- NaAlSi6O(CN2)4N6 in P1: PBE0 (remark: without LO-TO splitting) top zone-centre optical mode 2483 1/cm
- pyrite-type NiF2, (111) facet: DFT (r2SCAN) VBM depth below vacuum 7.38 eV
- orthorhombic SrIn2S4 in No. 70: hybrid DFT (HSE06) atomic volume 26.3 Å³/atom; vs experiment: volume 25.66 Å³/atom (diffraction)
- Ba2Y2O5 in C2/m: DFT (r2SCAN) shear modulus G 44 GPa, E-modulus 116 GPa
- SnBi3Sb6 in P1: G₀W₀@r2SCAN G0W0 quasiparticle lifetime of electrons 2 eV above the Fermi level 14.5 fs, G0W0 electron inelastic mean free path at 2 eV 14.0 nm, G0W0 electron inelastic mean free path at 5 eV 1.8 nm, inelastic lifetime τ of 2 eV holes in the G0W0 approximation 9.6 fs, inelastic mean free path (IMFP) of 2 eV holes from G₀W₀ 7.1 nm
- β-RuP4 in No. 2, (11-2) facet: DFT (r2SCAN) specific surface energy 1.20 J/m2
- cubic Zr3Ta3C in No. 227: DFT (r2SCAN) ρ_calc 10.72 g/cc, formation energy with respect to competing phases 124 meV per atom, E_coh 7.13 eV atom⁻¹, electronic DOS g(E_F) 1.21 per eV per atom
- rhombohedral Ag3Au3Ge10P12 in No. 160: r2SCAN+rVV10 B_0 82 GPa